Relaxed structures from a DFT study of ZnSe (F-43m) with As on 3.12% of the Se sites (6.9×10²⁰ cm⁻³); periodic array of neutral dopants, at the undoped r2SCAN lattice

They can include metastable forms, forms that only their symmetry keeps from distorting, and reference structures, such as a clean host or a free molecule. Many lattices were held, and may come from another functional.

A doped cell (1 As, 31 Se and 32 Zn atoms), relaxed in r2SCAN on the undoped crystal's lattice:
64
Lattice="11.333 0 0 0 11.333 0 0 0 11.333" pbc="T T T"
Zn 5.667 0.001 0
Zn 11.332 0.001 0.007
Zn 2.833 2.832 0
Zn 8.501 2.832 0.007
Zn -0.001 5.666 0
Zn 5.668 5.665 0.001
Zn 2.832 8.501 0.001
Zn 8.501 8.5 0
Se 1.42 1.421 1.414
Se 7.08 1.412 1.414
Se 4.25 4.25 1.417
Se 9.921 4.253 1.414
Se 1.417 7.083 1.417
Se 7.083 7.083 1.417
Se 4.25 9.916 1.417
Se 9.912 9.913 1.414
Zn 2.826 0.001 2.835
Zn 5.674 2.832 2.835
Zn 2.833 5.666 2.834
Zn 8.501 5.659 2.835
Zn 5.667 8.5 2.834
Zn 11.332 8.507 2.835
Zn 8.538 0.038 2.871
Zn 11.295 2.795 2.871
Se 4.25 1.417 4.25
As 9.916 1.417 4.25
Se 1.42 4.253 4.245
Se 4.25 7.083 4.25
Se 9.916 7.083 4.25
Se 7.08 9.913 4.245
Se 7.08 4.253 4.255
Se 1.42 9.913 4.255
Zn 11.295 0.038 5.629
Zn 8.538 2.795 5.629
Zn 5.674 0.001 5.665
Zn 2.826 2.832 5.665
Zn 5.667 5.666 5.666
Zn 11.332 5.659 5.665
Zn 2.833 8.5 5.666
Zn 8.501 8.507 5.665
Se 1.42 1.412 7.086
Se 7.08 1.421 7.086
Se 4.25 4.25 7.083
Se 9.912 4.253 7.086
Se 1.417 7.083 7.083
Se 7.083 7.083 7.083
Se 4.25 9.916 7.083
Se 9.921 9.913 7.086
Zn 2.833 0.001 8.499
Zn 8.501 0.001 8.492
Zn 5.667 2.832 8.499
Zn 11.332 2.832 8.492
Zn 2.832 5.665 8.499
Zn 8.501 5.666 8.499
Zn -0.001 8.5 8.499
Zn 5.668 8.501 8.499
Se 4.25 1.417 9.916
Se 9.916 1.417 9.916
Se 1.417 4.25 9.916
Se 7.083 4.25 9.916
Se 4.25 7.083 9.916
Se 9.916 7.083 9.916
Se 1.417 9.916 9.916
Se 7.083 9.916 9.916
